According to HSE06 with spin-orbit coupling, Th3As4 (space group I-43d) has a theoretical bandgap of 0.45 eV. In experiments on it, the band gap is 0.43 eV (experimental value quoted from the Gmelin handbook).